We ran HSE06 on BaZnAlF7 in C2/c and found that its calculated band gap is 7.99 eV.

We ran HSE06 on Y3NbO7 in C2221 and found that its calculated band gap is 4.42 eV.

When La₃ThW₆O₂₄ in P1 (treated as non-magnetic) is calculated with HSE06, the calculated band gap is 2.21 eV.

When La₂SiO in R3̄m is calculated with HSE06, the calculated band gap is 0.00 eV.

We ran r2SCAN on cubic BaZrO3 in Pm-3m and found that its calculated band gap is 3.72 eV. Experimentally, it has a band gap of 4.97 eV (powder, 295 K, diffuse reflectance).

When Li₂O in Fm3̄m is calculated with evGW0, the calculated band gap is 8.56 eV. When it is measured, the optical gap is 6.6 eV (optical absorption).

When HfSnO₃ in R3̄ is calculated with HSE06, the calculated band gap is 3.30 eV.

We ran r2SCANh on BeAl7Ta16O48 in Cmmm and found that its calculated band gap is 1.29 eV.

When LiZnBeAlS₄ in I4̄ is calculated with G0W0 with spin-orbit coupling, the calculated band gap is 5.12 eV.

When CuHgBeAlTe4 in I-4 is calculated with HSE06, the calculated band gap is 1.82 eV.

When IrCuB in Fdd2 is calculated with r2SCAN, the calculated band gap is 0.00 eV.

We ran HSE06 on Sn₂Nb₂O₇ in C2/m and found that its calculated band gap is 2.52 eV. Measurements on Sn2Nb2O7 (Fd-3m) find a band gap of 2.3 eV (powder, diffuse reflectance absorption edge).

We ran r2SCAN+rVV10 on BaYSnP₃ in Pnma and found that its calculated band gap is 0.49 eV.

We ran r2SCAN on Ag₃As₂O₇ in C2/c and found that its calculated band gap is 0.32 eV.

When LuP₂O₂N₃ in P2₁/c is calculated with HSE06, the calculated band gap is 5.31 eV.

When VMoO₅ in C2/m is calculated with r2SCAN+U, the calculated band gap is 1.14 eV. When VMoO5 (P4/n) is measured, the band gap is 1.6 eV (photoacoustic spectroscopy).